Calculations on ordered Zn$_{0.5}$Hg$_{0.5}$S$_{0.25}$Se$_{0.75}$ (P-42$_1$m) with B3PW91 yield a photon energy at which the absorption coefficient reaches 10 μm⁻¹ of 2.133 eV, a reflectance R at λ = 589 nm of 24.82 %, a refractive index n (λ = 589 nm) of 2.902, an Im(ñ) at 589 nm of 0.463, a refractive index n (λ = 193 nm) of 2.684 and an Im(ñ) at 193 nm of 1.424.
With PET-OMAD-S+D3(BJ) (machine-learned potential), we obtain for As$_6$BiK$_3$Se$_{12}$ (P-3) (ε_[1-100] = +2%, uniaxial) a strain energy of 1.290 meV per atom and a uniaxial stress (tension positive) of 0.826 GPa.
Calculations on double perovskite AlO$_6$Sr$_2$Ta with DD-RSH-CAM yield a median photon energy of the optical transitions of 12.58 eV.
With r2SCAN, we obtain for B$_4$Nb$_3$ (Immm) (+1.6% (010) biaxial strain) a d$_{max}$ from Nb to its first coordination shell of 2.626 Å and a (010) out-of-plane strain of -1.010 %.
Calculations on MgCd2Te3 (Cc) with HSE06 yield a calculated minimum direct band gap of 2.087 eV and a harmonic mean of the directional hole effective masses of 0.299 m0.
Calculations on defect chalcopyrite Al$_2$CdSe$_4$ (I-4) (+0.8% (001) biaxial strain) with r2SCAN yield a strain energy of 0.376 meV per atom and a direction-averaged in-plane stress σ$_{ip}$ (positive for tension) of 0.333 GPa.
With HSE06, we obtain for ordered Cs$_2$Rb$_2$Zn$_{0.5}$Hg$_{0.5}$Bi$_2$ (C2/m) (under 1.5 GPa) a V/N of 49 Å3/atom.
With PBEsol, we obtain for Ge$_2$Pd$_5$Sr (Immm) a formation energy from the elements of -0.6 eV atom⁻¹.
Calculations on Magnéli phase O$_{15}$V$_8$ ([010] axis strained by +2.25%, remaining dimensions unchanged) with r2SCAN+D3(BJ) yield a calculated band-gap energy of 0.0 eV.
Calculations on Ti$_5$W (P6/mmm) with EAM (force field) yield a V/N of 18 Å3/atom.
Calculations on AsU (P6$_3$/mmc) with WC yield a net magnetization of 1.4 Bohr magnetons per atom.
Calculations on C$_3$Hf$_5$P$_2$ (R-3m) with r2SCAN yield a density of 11.26 g/cm³, a mean nearest-neighbour distance of 2.378 Å, a unit-cell edge length a of 3.394 Å, a c of 43.92 Å and a mean first-shell distance ⟨R⟩ for the Hf site of 2.335 Å.
With PBEsol+DMFT, we obtain for MoSe$_6$VW (P3m1) (lattice fixed to that of NbWMoSe$_6$) a calculated band-gap energy of 0.0 eV.
Calculations on Ag$_3$Hf (P4/nmm) with LDA (remark: doubtful: it includes the strain energy of another functional's geometry) yield a formation energy from the elements of 0.0 eV atom⁻¹.
With MACE-MPA-0 (machine-learned potential), we obtain for Cd2GeSe4 (P1) a bulk modulus K of 22 GPa.
With HSE06, we obtain for HfRh$_8$Zn$_3$ (P3m1) a V/N of 15 Å3/atom.
Calculations on ScAg2O4 (I41/a) with SevenNet-l3i5 (machine-learned potential) (remark: without LO-TO splitting) yield a highest-frequency Γ mode without LO–TO splitting of 533 cm-1.
Calculations on Ni$_2$PdPtSi$_4$Zr$_4$ (Pm) with PBEsol yield a V/N of 17 Å3/atom.
With B1WC, we obtain for Nb$_2$O$_7$Sr$_2$ (C2/m) a calculated band-gap energy of 5.5 eV. When Nb2O7Sr2 (phase not stated) is measured, the band gap is 3.9 eV (indirect, with tail to 3.4 eV, photoelectrolysis quantum efficiency).
Calculations on La$_4$PSe$_3$ (I4/mmm) with PBEsol yield a bulk modulus K of 78 GPa.
With r2SCAN+rVV10, we obtain for C$_{10}$H$_{16}$N$_2$O$_8$Pd (P1) (under 1 GPa) a V/N of 8 Å3/atom. As measured, C10H16N2O8Pd (P1) at ambient pressure has a volume of 8.65 Å³/atom (200 K, diffraction).
With SevenNet-0 (machine-learned potential), we obtain for Hg$_3$Mn$_3$Se$_2$Te$_4$ (P3m1) a Voigt–Reuss–Hill shear modulus of 7.15 GPa, a Hill Young's modulus E$_H$ of 20.19 GPa, an elastic tensor component C$_{11}$ of 45.80 GPa, an elastic tensor component C$_{12}$ of 33.19 GPa, an elastic tensor component C$_{13}$ of 31.60 GPa and an elastic tensor component C$_{33}$ of 58.73 GPa.
With r2SCAN+SOC, we obtain for BaPPt$_2$ (I4$_1$/amd) (remark: doubtful: it includes the strain energy of another functional's geometry) a formation energy from the elements of -1.0 eV atom⁻¹.
Calculations on LiCuAg3Zn4 (Imm2) (+1.5% biaxial strain in the (010) plane) with GAM yield a N(E) within ~0.2 eV of E$_F$ of 0.279 states/eV per atom, a strain energy of 3.049 meV per atom and a direction-averaged in-plane stress σ$_{ip}$ (positive for tension) of 2.203 GPa.
With HSE06, we obtain for O$_3$PtSr (P6$_3$/mmc) (remark: doubtful) a calculated band-gap energy of 3.4 eV.
With PBEsol, we obtain for α-MnO$_4$S (-1.2% (001) biaxial strain) a V/N of 12 Å3/atom. In experiments on unstrained MnO4S (Cmcm), the volume is 12.09 Å³/atom (diffraction).
Calculations on Pt3Ni3PdSi2 (I-4m2) (at 6 GPa) with PBEsol yield a N(E) within ~0.2 eV of E$_F$ of 0.799 states/eV per atom.
With r2SCAN, we obtain for Ir2Co3PtAl2 (Pmmm) a formation energy from the elements of -0.4 eV atom⁻¹.
Calculations on LaMnP$_2$Ru (F222) with vdW-DF-C09 yield a N(E) within ~0.4 eV of E$_F$ of 0.655 states/eV per atom.
With PBEsol, we obtain for 4H-ZnS (P63mc) (+1% biaxial strain in the (11-20) plane, other dimensions held) a median photon energy of the optical transitions of 6.079 eV, a strain energy of 1.867 meV per atom and a direction-averaged in-plane stress σ$_{ip}$ (positive for tension) of 1.759 GPa.
With r2SCAN, we obtain for Bi$_2$O$_6$W (C2/m) (-2% (100) biaxial strain) a harmonic mean of the directional hole effective masses of 1.940 m0, a strain energy of 9.999 meV per atom and a direction-averaged in-plane stress σ$_{ip}$ (positive for tension) of -5.656 GPa.
With rVV10, we obtain for Br$_4$C (C2/c) (under 8 GPa) a V/N of 22 Å3/atom.